Computed values

Calculations on Cu2SiO3 (Cmc21, #36) ((100) biaxial strain, ε_∥ = +1.6%, ε_⊥ = 0) with PET-MAD-S 1.6+D3(BJ) (machine-learned potential) yield a lowest optical-branch frequency at the BZ center (negative for an imaginary mode) of 61.27 cm-1.
Calculations on Na2MgZnB2N4 (C222, #21) with AM05 yield a calculated band gap of 1.83 eV.
With r²SCAN+rVV10, we obtain for SnSb2Se2Te2 (R3m, #160) a lowest optical-branch frequency at the BZ center (negative for an imaginary mode) of 25.56 cm-1.
With HSE06+D3(BJ), we obtain for S (C2/m, #12) an atomic volume of 22.9 Å3/atom. Experiment gives S (Fddd) a volume of 25.52 Å³/atom (diffraction).